Cu2Ag (space group P-3m1), (11-20) facet, 6.7 Å film
functional: PBEsol
surface energy γ: 1.37 J m-2

BaTeS2 (space group P-421m), (100) facet, 14.4 Å film
functional: HSE06@PBE
ionisation energy: 5.78 eV

elemental bismuth-I, (10-11) facet, 18.9 Å film
functional: optB86b-vdW
electron work function: 4.45 eV
experimental value: Bi (R-3m): work function 4.25 eV (photoelectric)

rhenium ditelluride (space group Pa-3), (001) facet, 9.8 Å film
functional: optB88-vdW
electron work function: 4.65 eV

InGa3P3As (space group P3m1), neutral As vacancy, 32-atom cell
functional: HSE06+D3(BJ)
remark: doubtful
total magnetic moment per cell: 0.500 μ_B
maximum local spin moment: 0.062 μ_B

TaNO (space group C2/m), (100) facet, 12.4 Å film
functional: HSE06@PBE
theoretical bandgap: 3.65 eV
experimental value: bulk TaNO (C2/m): optical gap 2.15 eV (roughly, at an unstated temperature)

WTiN2 (space group P-3m1), (10-10) surface, 4.9 Å film
functional: PBEsol
N(E) within ~0.2 eV of E_F: 0.515 states/eV per atom

Ti2N2O (space group Cmc21)
functional: PBE
min. optical phonon freq. at Γ (imag. as negative): 114.1 cm⁻¹

copper diselenide (space group Pnnm), (100) facet, 9.9 Å film
functional: PBEsol
surface energy γ: 0.54 J m-2

Sn2Sb2Te5 (space group Cm)
functional: PBEsol
average volume per atom: 32.3 Å³ per atom

InMg5 (space group P-62m)
functional: revPBE
remark: doubtful
N(E) within ~0.2 eV of E_F: 0.418 states/eV per atom

Cu2WS2Se2 (space group Fmm2), sheet, 2 layers
functional: PBE
remark: doubtful
EA: 3.74 eV